Calculated properties

Compound, Symmetry, Case, Method, Remark, Result, experiment
SnSr4S5, No. 166, -, PBEsol0, -, theoretical band gap E_g 3.02 eV, -
Rh3Sc2Mg2, No. 166, -, r²SCAN, -, resistivity ρ at 300 K 12.4 μΩ·cm, -
Mg2BC2, I4/mmm, -, RPA@r²SCAN, doubtful: it includes the strain energy of another functional's geometry, formation enthalpy 0.07 eV per atom, -
Hf2PbCaO6, No. 44, +3% biaxial strain parallel to (100), r²SCAN, -, average in-plane stress (tensile positive) 9.041 GPa, -
Cd4SSe2Te, No. 121, -, LAK, doubtful: it includes the strain energy of another functional's geometry, formation enthalpy -0.78 eV per atom, -
KScSSe, P3m1, -, DFT-LDA, doubtful, hole effective mass (harmonic mean over directions) 0.460 m_0, -
InN, No. 187, -, GGA-PBEsol, without LO-TO splitting, highest Γ-point phonon frequency 298 cm-1, "InN (F-43m): highest zone-centre phonon 457 cm⁻¹ (film, Raman scattering)"
Pd6CuAu2Zn3, Cmmm, -, AM05, doubtful: it includes the strain energy of another functional's geometry, ΔH_mix relative to Pd2AuZn (P4/mmm) and Pd2CuZn (P4/mmm) 12.93 meV per atom, -
SnCdCuAgSeS3, No. 1, -3% biaxial strain parallel to (010), GGA-PBEsol, -, E(ε) − E(0) 9.742 meV per atom; average in-plane stress (tensile positive) -2.249 GPa, -
KBiO2, C2/c, "+3% biaxial strain in the (010) plane, other dimensions held", GGA-PBEsol, -, lowest zone-centre optic mode frequency (negative when imaginary) 64.97 cm-1; average ε_∞ 4.242; isotropically averaged refractive index n(λ → ∞) 2.060, -
HgCd2Mg3Te6, No. 156, -, HSE, -, theoretical band gap E_g 1.41 eV, -
SnCdPb4Se6, No. 164, -, B1WC, -, theoretical band gap E_g 0.79 eV, -